First-principles data

When indium substituting for copper in Cu2SiTe4 (P-42m, tetragonal) (sublattice concentration 1/8) is calculated with DFT-r2SCAN, the lattice parameter along the a axis is 6.015 Å, the c-axis lattice parameter is 5.520 Å, the mean distance between the dopant and its 4 nearest neighbours is 2.798 Å and the relative variation of the volume per atom is 3.059 %.
When a neutral gallium vacancy (next to 1 Ga and 3 S) in a sheet of Ga2TeS (48-atom host supercell, chemical potentials taken from the elemental phases) is calculated with DFT (LDA) (remark: doubtful: it includes the strain energy of another functional's geometry), the formation energy E_f is 2.74 eV.
When Au5Ag6Cu (Immm, orthorhombic) is calculated with EAM (force field), the volume per atom is 16.4 A^3/atom.
When tungsten substituting for zirconium in monoclinic zirconia (sublattice concentration 1/8) is calculated with optB88-vdW (remark: doubtful: differences from other cells or methods may come from unequal k-meshes, smearings or other settings), the largest on-site spin moment is 1.382 μB.
We ran r2SCAN+rVV10 on a neutral strontium vacancy (site 1 of 2) in Sr2NiGe (R3m, rhombohedral) (28-atom host supercell, chemical potentials taken from the elemental phases) and found that its formation energy E_f is 2.40 eV.
We ran DFT-HSE06 on a (001)-oriented SrSnF6 surface (Fm-3m, cubic) (4.4 Å slab) and found that its theoretical lowest direct bandgap is 7.716 eV.
We ran DFT-PBEsol on a (100)-oriented Mg2IrZn2 surface (C2/c, monoclinic) (9.1 Å slab) and found that its electron work function is 2.78 eV.
When Zr3TaN2 (Cmcm, orthorhombic) is calculated with r2SCAN+D3(BJ)-ATM, the near-Fermi-level density of states (DOS, window half-width ≈ 0.4 eV) is 0.404 states/eV per atom.
When arsenic substituting for silicon in TiPdSi (Pnma, orthorhombic) (sublattice concentration 1/16) is calculated with DFT-PBEsol, the substitutional energy is 0.23 eV.
We ran DFT-PBEsol on double perovskite La2CoPtO6 and found that its lattice parameter along the a axis is 5.452 Å, its b lattice parameter is 5.785 Å, its c-axis lattice parameter is 9.475 Å, its crystal density is 8.497 g cm⁻³, its average nearest-neighbor distance ⟨dNN⟩ is 2.096 Å and its lattice parameter β (conventional cell) is 124.8 deg. In experiments on La2CoPtO6 (P21/c), a = 5.571, b = 5.672, c = 7.888 Å (monoclinic double perovskite, 12 K, P21/n setting, neutron powder diffraction, on the paper's own axes).
When Sr2CdO3 (P-3m1, trigonal) is calculated with DFT-PBEsol, the theoretical lowest direct bandgap is 2.435 eV.
When a free-standing 2D crystal of Pb3CdSSe3 (Imm2, orthorhombic) (2-layer-thick film) is calculated with DFT-HSE06, the theoretical VBM–CBM gap is 1.40 eV.
When InGa3S6 (P1, triclinic) is calculated with DFT-PBEsol (remark: doubtful: the cell and its end members may not have kept one structure), the mixing energy relative to Ga2S3 and In2S3 in the Cc structure is 2.874 meV/atom.
When beryllium substituting for silicon in epsilon-cobalt monosilicide (doped with 12.5% beryllium) is calculated with DFT-r2SCAN (remark: doubtful), the total spin moment per cell is 2.034 μB and the largest on-site spin moment is 0.687 μB.
When MgCr5Te8 (F-43m, cubic) is calculated with DFT-PBEsol, the volume per atom is 26.1 A^3/atom.
We ran DFT-HSE06 on a (100)-oriented Mg2Au3Ag3 surface (Immm, orthorhombic) (9.6 Å slab) (remark: doubtful) and found that its near-Fermi-level density of states (DOS, window half-width ≈ 0.2 eV) is 0.277 states/eV per atom.
When VMoIr10 (Imm2, orthorhombic) is calculated with DFT-HSE06 (remark: doubtful: it includes the strain energy of another functional's geometry), the heat of formation is -0.26 eV atom⁻¹.
We ran PET-MAD-S 1.6+D3(BJ) (machine-learned potential) on a free-standing 2D crystal of GaSF (R3m, rhombohedral) (2-layer-thick film) and found that its cleavage energy is 0.74 J m⁻².
When Au substituting for Rh in CrFe4Rh (F-43m) (1 in 4) is calculated with PBEsol+DMFT, the largest long-lived d-shell local moment in the paramagnetic state is 1.614 μB and the largest instantaneous d-shell magnetic moment is 2.732 μB.
When arsenic substituting for selenium in GaPSe4 (P-42c, tetragonal) (sublattice concentration 1/32) is calculated with HISS, the theoretical largest energy gap near the Fermi level is 1.217 eV, the theoretical highest occupied to lowest unoccupied eigenvalue gap is 1.207 eV, the total spin moment per cell is 1 μB and the largest on-site spin moment is 0.220 μB.
When a (001)-oriented Zn2ZrF8 surface (C2/m, monoclinic) (8.5 Å slab) is calculated with SCAN+rVV10, the ionization potential is 8.65 eV.
We ran DFT-r2SCAN on Ga substituting for Zn in BeZnSi2As4 (I-4) (1 in 4) and found that its substitutional energy is 1.00 eV.
We ran GW (G0W0 from PBE) on antifluorite lithium telluride and found that its theoretical VBM–CBM gap is 3.58 eV.
We ran DFT-PBEsol on Fe2Co (I4/mmm, tetragonal) and found that its net spin moment is 2.30 μ_B/atom.